First-principles data

| Formula | Symmetry | System | Functional | Remark | Result | lab value |
|---|---|---|---|---|---|---|
| GeSi5 | P3m1 | +0.75% equibiaxial strain in (0001) | Tersoff (force field) | without LO-TO splitting | highest phonon wavenumber at q = 0 (without LO–TO splitting) 519 1/cm | - |
| ZrSiC2 | P6_3mc | - | TPSS | - | electron band mass 0.23 m0 | - |
| loellingite FeAs2 | - | - | PET-OMAD-S+D3(BJ) (machine-learned potential) | - | volume per atom 14.3 A^3/atom | volume = 15.19 Å³/atom (diffraction) |
| Sc2O2Se | I4/mmm | - | LDA | - | elastic stiffness coefficient c33 200.8 GPa; elastic stiffness coefficient c44 11.17 GPa | - |
| MgO | Fm-3m | - | LDA | - | volume per atom 9.0 A^3/atom | volume = 9.34 Å³/atom (diffraction) |
| ordered Hf0.25Zr0.75Se2 | P-3m1 | +0.5% equibiaxial strain in (0001) | PBE+D3(BJ) | - | volume per atom 24.5 A^3/atom | - |
| GeBiGaSe4 | I-4m2 | lattice fixed to that of GeBiSbSe4 | PBEsol | doubtful: the gap is so narrow that the bands may be crossed or inverted | calculated minimum vertical band gap 0.414 eV | - |
| LiLaCdAs2 | Pmmm | lattice fixed to that of LiLaCdP2 | PET-OMat-S (machine-learned potential) | - | Hill shear modulus 36.73 GPa; Hill-averaged Young's modulus 95.53 GPa; polycrystalline Poisson's ratio ν (Hill average) 0.301; aggregate compressional wave velocity V_P 4.385 km s⁻¹; polycrystalline transverse sound velocity 2.341 km s⁻¹; θ_D from the mean sound velocity 285.8 K | - |
| RbC8 | Fddd | +2.4% [010] uniaxial strain | PET-OMAD-S (machine-learned potential) | - | volume per atom 13.4 A^3/atom | - |
| TiSe2 | - | freestanding sheet, in-plane ε_xx = ε_yy = -0.5% | r²SCAN | - | calculated energy gap 0.00 eV | - |
| Ti5CN4 | Immm | -2.4% [001] uniaxial strain | PBE | - | distance from N to its farthest first-shell neighbor 2.138 Å; average Poisson strain 0.549 % | - |
| MgAlB2C2 | Pmm2 | - | PBEsol | - | heat of formation 0.26 eV/atom | - |